N2O4 (P21/c): calculated and measured properties

Volume. Calculations give 12.23 Å³/atom with r2SCAN+D3(BJ), 12.79 Å³/atom with rev-vdW-DF2 and 12.19 Å³/atom with r2SCAN+rVV10. In the lab it is 13.54 Å³/atom (228 K, diffraction).